Crystal & Space group & Case & Theory & Result & experiment \\
\hline
SnC5Si2 & No. 8 & - & GGA-PBE & volumetric mass density 4.457 g/cm³; average nearest-neighbor distance 1.738 Å; lattice constant a 5.286 Å; lattice parameter b 6.173 Å; unit-cell edge length c 5.541 Å; conventional unit-cell parameter β 104.5 deg & - \\
SnCSi2O8 & No. 65 & - & GGA-PBE & volumetric mass density 4.678 g/cm³; average nearest-neighbor distance 1.689 Å; lattice constant a 6.172 Å; lattice parameter b 6.698 Å; unit-cell edge length c 5.407 Å; mean distance d_avg of the 6 nearest atoms from the C site 1.763 Å & - \\
InLuSi2O7 & No. 5 & - & GGA-PBE & volumetric mass density 5.450 g/cm³; average nearest-neighbor distance 1.743 Å; lattice constant a 6.769 Å; lattice parameter b 8.848 Å; unit-cell edge length c 4.767 Å; conventional unit-cell parameter β 102.1 deg & - \\
AuInSe2 & P3m1 & - & GGA-PBE & volumetric mass density 6.584 g/cm³; average nearest-neighbor distance 2.612 Å; lattice constant a 4.363 Å; mean distance d_avg of the 4 nearest atoms from the In site 2.715 Å & - \\
Ba3ZrHf2O9 & P4/mmm & - & GGA-PBEsol & volumetric mass density 7.731 g/cm³; average nearest-neighbor distance 2.247 Å; lattice constant a 4.158 Å; unit-cell edge length c 12.48 Å; mean distance d_avg of the 6 nearest atoms from the Hf site 2.076 Å & - \\
HfTiW2O10 & Pmm2 & - & GGA-PBEsol & volumetric mass density 7.232 g/cm³; average nearest-neighbor distance 1.876 Å; lattice constant a 3.768 Å; lattice parameter b 7.353 Å; unit-cell edge length c 6.249 Å; mean distance d_avg of the 4 nearest atoms from the Ti site 1.893 Å & - \\
PtCoNiSi6 & I4mm & - & GGA-PBE & volumetric mass density 6.314 g/cm³; average nearest-neighbor distance 2.352 Å; lattice constant a 3.851 Å; unit-cell edge length c 17.07 Å; mean distance d_avg of the 8 nearest atoms from the Pt site 2.502 Å & - \\
In4B2N3P3 & No. 156 & - & rev-vdW-DF2 & volumetric mass density 5.331 g/cm³; average nearest-neighbor distance 2.083 Å; lattice constant a 3.257 Å; unit-cell edge length c 20.88 Å; avg. 1NN shell distance (In site) 2.736 Å & - \\
manganese titanate & No. 161 & - & GGA-PBEsol & volumetric mass density 4.820 g/cm³; average nearest-neighbor distance 1.913 Å; lattice constant a 5.103 Å; unit-cell edge length c 13.82 Å; mean distance d_avg of the 6 nearest atoms from the Ti site 1.997 Å & density 4.68 g/cm³ (LiNbO3 structure (MnTiO3-II)), a = 5.205, c = 13.7 Å \\
ZrWS4 & No. 17 & - & GGA-PBE & volumetric mass density 4.053 g/cm³; average nearest-neighbor distance 2.317 Å & - \\
vanadium diphosphide & No. 12 & - & GGA-PBEsol & volumetric mass density 4.679 g/cm³; average nearest-neighbor distance 2.361 Å; lattice constant a 8.401 Å; lattice parameter b 3.072 Å; unit-cell edge length c 7.113 Å; conventional unit-cell parameter β 119.2 deg & density 4.557 g/cm³ (X-ray), a = 8.463, b = 3.105, c = 7.169 Å (Rietveld refinement of powder XRD, on the paper's own axes) \\
GaInNAs & No. 156 & - & GGA-PBE & volumetric mass density 5.769 g/cm³; average nearest-neighbor distance 2.159 Å; lattice constant a 3.807 Å; unit-cell edge length c 6.270 Å; mean distance d_avg of the 4 nearest atoms from the N site 2.205 Å & - \\
Li8GeO6 & No. 185 & - & GGA-PBEsol & volumetric mass density 2.669 g/cm³; average nearest-neighbor distance 1.883 Å; lattice constant a 5.483 Å; unit-cell edge length c 10.71 Å; mean distance d_avg of the 4 nearest atoms from the Ge site 1.770 Å & a = 5.501, c = 10.722 Å (diffraction) \\
CdSMoO6 & No. 113 & - & rev-vdW-DF2 & volumetric mass density 4.675 g/cm³; average nearest-neighbor distance 1.753 Å; lattice constant a 5.262 Å; unit-cell edge length c 8.632 Å; mean distance d_avg of the 4 nearest atoms from the S site 1.855 Å & - \\
Sn2SeTe & Pmn21 & - & r2SCAN+rVV10 & volumetric mass density 6.172 g/cm³; average nearest-neighbor distance 2.848 Å; lattice constant a 4.269 Å; lattice parameter b 11.84 Å; unit-cell edge length c 4.726 Å; mean distance d_avg of the 3 nearest atoms from the Sn site 2.872 Å & - \\
YGa6 & Pm-3m & - & r2SCAN meta-GGA & volumetric mass density 4.216 g/cm³; average nearest-neighbor distance 2.561 Å; lattice constant a 5.846 Å; mean distance d_avg of the 5 nearest atoms from the Ga site 2.476 Å & - \\
silicon carbide & No. 194 & - & GGA-PBEsol & volumetric mass density 3.995 g/cm³; average nearest-neighbor distance 2.028 Å; lattice constant a 2.852 Å; unit-cell edge length c 4.733 Å; shortest distance between silicon and a neighbouring atom 2.028 Å & SiC (alpha, P63mc): density 3.15 g/cm³ (single crystal) \\
Ca2BiNbO6 & Pmm2 & - & rVV10 & volumetric mass density 4.716 g/cm³; average nearest-neighbor distance 2.068 Å; lattice constant a 3.932 Å; lattice parameter b 7.841 Å; unit-cell edge length c 5.459 Å; mean distance d_avg of the 6 nearest atoms from the Ca site 2.516 Å & - \\
In3AlP2As2 & Cm & - & GGA-PBE & volumetric mass density 4.601 g/cm³; average nearest-neighbor distance 2.516 Å; lattice constant a 13.94 Å; lattice parameter b 4.201 Å; unit-cell edge length c 7.304 Å; conventional unit-cell parameter β 100.1 deg & - \\
Ga4InN5 & Immm & - & GGA-PBEsol & volumetric mass density 7.630 g/cm³; average nearest-neighbor distance 2.099 Å; lattice constant a 3.039 Å; lattice parameter b 4.344 Å; unit-cell edge length c 15.29 Å; mean distance d_avg of the 6 nearest atoms from the Ga site 2.143 Å & - \\
CsCl-type ScAg & - & - & GGA-PBE & volumetric mass density 6.267 g/cm³; average nearest-neighbor distance 2.974 Å; lattice constant a 3.434 Å; mean distance d_avg of the 8 nearest atoms from the Sc site 2.974 Å & a = 3.412 Å (experimental lattice constant quoted from earlier work) \\
InGa4Sb5 & I-4 & - & GGA-PBEsol & volumetric mass density 5.601 g/cm³; average nearest-neighbor distance 2.667 Å; lattice constant a 9.793 Å; unit-cell edge length c 6.198 Å; mean distance d_avg of the 4 nearest atoms from the Sb site 2.684 Å & - \\
NiRuSi4 & No. 166 & - & GGA-PBEsol & volumetric mass density 5.416 g/cm³; average nearest-neighbor distance 2.352 Å; lattice constant a 3.862 Å; unit-cell edge length c 19.38 Å; mean distance d_avg of the 8 nearest atoms from the Ru site 2.416 Å & - \\
ZrHfSr2O6 & No. 127 & - & GGA-PBEsol & volumetric mass density 6.606 g/cm³; average nearest-neighbor distance 2.177 Å; lattice constant a 5.725 Å; unit-cell edge length c 8.298 Å & - \\
NbTaLi2S6 & No. 146 & - & GGA-PBEsol & volumetric mass density 4.296 g/cm³; average nearest-neighbor distance 2.374 Å; lattice constant a 6.232 Å; unit-cell edge length c 33.11 Å; mean distance d_avg of the 4 nearest atoms from the S site 2.490 Å & - \\
WZrAg2S6 & No. 146 & - & GGA-PBE & volumetric mass density 5.437 g/cm³; average nearest-neighbor distance 2.391 Å; lattice constant a 6.465 Å; unit-cell edge length c 17.29 Å; mean distance d_avg of the 6 nearest atoms from the Zr site 2.604 Å & - \\
GeTiO4 & P-421m & - & GGA-PBEsol & volumetric mass density 5.151 g/cm³; average nearest-neighbor distance 1.905 Å; lattice constant a 4.497 Å; unit-cell edge length c 5.883 Å; mean distance d_avg of the 6 nearest atoms from the Ti site 1.953 Å & - \\
Cs2ScTa2O8 & P4/mmm & - & GGA-PBE & volumetric mass density 5.835 g/cm³; average nearest-neighbor distance 2.288 Å; lattice constant a 3.869 Å; unit-cell edge length c 15.22 Å; mean distance d_avg of the 12 nearest atoms from the Sc site 2.614 Å & - \\
TiZrBa2O6 & No. 25 & - & GGA-PBE & volumetric mass density 5.934 g/cm³; average nearest-neighbor distance 2.150 Å; lattice constant a 4.137 Å; lattice parameter b 8.173 Å; mean distance d_avg of the 4 nearest atoms from the Ba site 2.855 Å & - \\
ordered WS0.5Se1.5 & No. 187 & 20% unlike-species pairs, P-6m2 ordering & PBE+D3(BJ) & volumetric mass density 9.165 g/cm³; average nearest-neighbor distance 2.495 Å; lattice constant a 3.247 Å; unit-cell edge length c 25.26 Å & - \\
Ru2CrLi & No. 225 & (001) plane strained biaxially by -0.5% & GGA-PBE & volumetric mass density 8.811 g/cm³; average nearest-neighbor distance 2.519 Å; shortest Cr–neighbor distance in the first coordination shell 2.519 Å; largest Cr–ligand distance in the first coordination shell 2.519 Å; out-of-plane strain ε_⊥ for the (001) orientation 0.558 % & - \\
MgCdSSe & No. 25 & - & r2SCAN meta-GGA & volumetric mass density 4.007 g/cm³; average nearest-neighbor distance 2.512 Å; lattice constant a 4.173 Å; lattice parameter b 4.194 Å; unit-cell edge length c 5.866 Å; mean distance d_avg of the 4 nearest atoms from the Cd site 2.601 Å & - \\